| compound | symmetry | case | method | calculated minimum direct band gap [eV] | expt. |
|---|---|---|---|---|---|
| Li2O | P42/mnm | +1.5% uniaxial strain along [100] | HSE12s | 5.495 | - |
| double perovskite Sr2AlTaO6 | - | pressurized to 4 GPa | DD-PBE0 | 5.774 | - |
| 10H-SiC | P3m1, #156 | pressurized to 12 GPa | HSEsol | 4.093 | SiC (cubic, F-43m) at ambient pressure: smallest direct gap 6.0 eV (300 K) |
| Zn5Hg2S6Se | Imm2, #44 | - | evGW0@PBEsol | 1.234 | - |
| shcherbinaite (V2O5) | - | (100) biaxial strain, ε_∥ = +3%, ε_⊥ = 0 | r2SCAN+D3(BJ) | 2.523 | unstrained V2O5 (Pmmn): smallest direct gap 2.3 eV (powder, diffuse reflectance) |
| Mg3ZnSeTe3 | Pm | - | BEEF-vdW | 1.465 | - |
| CdPbSe2 | Pmc21, #26 | - | r2SCAN | 2.053 | - |
| t-ZrO2 | - | uniaxial strain ∥ [100]: +1% | HSE06 | 5.752 | ZrO2 (tetragonal, P42/nmc): smallest direct gap 5.87 eV (film, nanostructure, 5 nm layers in Al2O3 nanolaminate, Al2O3 absorption subtracted, optical transmission and reflection) |
| ordered Mg0.5Cd0.5S | R3m, #160 | biaxial ε_∥ = +1.5%, (0001) plane | r2SCAN | 2.393 | - |
| LaAt3 | Cmcm, #63 | - | r2SCAN+D3(BJ) | 2.029 | - |
| chalcopyrite MgSiAs2 | I-42d | +5.4% shear strain between [001] and [100] | HSE06 | 1.667 | unstrained MgSiAs2 (I-42d): band gap 1.83 eV |
| Zr3SSe5 | P3m1, #156 | pressurized to 1 GPa | M08-SO | 3.935 | - |